Computed values

We ran HSE06 on Sr2AlNbO6 [Fm-3m] and found that its mean atomic volume is 11.7 A^3/atom.
When Hg2SeTe [Pmm2] (on the lattice of Cd2SeTe) is calculated with r²SCAN, the ⟨d_NN⟩ is 2.728 Å and the average nearest-neighbor distance at the 4-coordinate Hg site is 2.749 Å.
We ran r²SCAN on CaAl2PtPb [Fmm2] and found that its a-axis lattice constant is 6.009 Å, its b is 6.027 Å, its cell length c is 12.02 Å, its density ρ is 7.577 g/cc, its ⟨d_NN⟩ is 2.703 Å and its mean bond length at the Ca site for 16-fold coordination is 3.502 Å.
We ran LDA on TiPdNiGa [F-43m] and found that its E_f is -0.60 eV per atom.
When Y5InN6 [P2/m] (+2.4% biaxial strain in the (010) plane) is calculated with PBEsol, the lowest zone-center optical phonon frequency (negative if imaginary) is 59.68 cm^-1.
We ran MS0 on LuAlNb2O8 [Cm] and found that its mean atomic volume is 13.3 A^3/atom.
We ran PBEsol+DMFT on Ni3ZnC [Pm-3m] and found that its maximum long-time d-shell magnetic moment in the paramagnetic phase is 0.099 Bohr magnetons, its largest instantaneous d-electron local moment is 1.019 Bohr magnetons and its QP mass enhancement is 1.326.
When lonsdaleite (C) [P63/mmc] is calculated with PBEsol+D3(BJ)+SOC, the theoretical bandgap energy is 3.07 eV. Measurements on C (diamond, Fd-3m) find a band gap of 5.33 eV (indirect).
When Ruddlesden-Popper Ba2ZrO4 [I4/mmm] (-1% uniaxial strain along [100]) is calculated with r²SCAN, the mean atomic volume is 16.9 A^3/atom. In experiments on unstrained Ba2ZrO4 (I4/mmm), the volume is 17.16 Å³/atom (diffraction).
When Rb2AsOF5 [I4mm] (+1% biaxial strain in the (110) plane) is calculated with r²SCAN, the strain component in the direction normal to (110) is -0.996 %.
We ran BLYP on Ag3BiSe4 [P-43m] and found that its electronic density of states near the Fermi level (within about 0.2 eV) is 0.851 states/eV per atom.
When MgTiPtIr [F-43m] is calculated with HSE06, the mean atomic volume is 15.0 A^3/atom.
We ran HSE06 on SrCaNiGa [R3m] (remark: doubtful: it includes the strain energy of another functional's geometry) and found that its E_f is -0.27 eV per atom.
When TaNb5As2P4 [Imm2] is calculated with PET-OMAD-S (machine-learned potential), the shear modulus (VRH average) is 89.08 GPa, the isotropic Young's modulus in the Voigt–Reuss–Hill (VRH) scheme is 228.2 GPa, the polycrystalline Poisson's ratio ν (Hill average) is 0.281, the isotropic aggregate V_P is 6.083 km s⁻¹, the isotropic aggregate V_S is 3.358 km s⁻¹ and the Debye temperature derived from elastic moduli is 441.2 K.
We ran AM05 on Rb2PdSeS [C2/m] (remark: doubtful) and found that its reciprocal of the direction-averaged inverse hole effective mass is 1.634 m_e.
We ran MS1 on CoSbS [Pca21] and found that its mean atomic volume is 16.6 A^3/atom. In the lab, CoSbS (Pmn21) shows a volume of 17.15 Å³/atom (diffraction).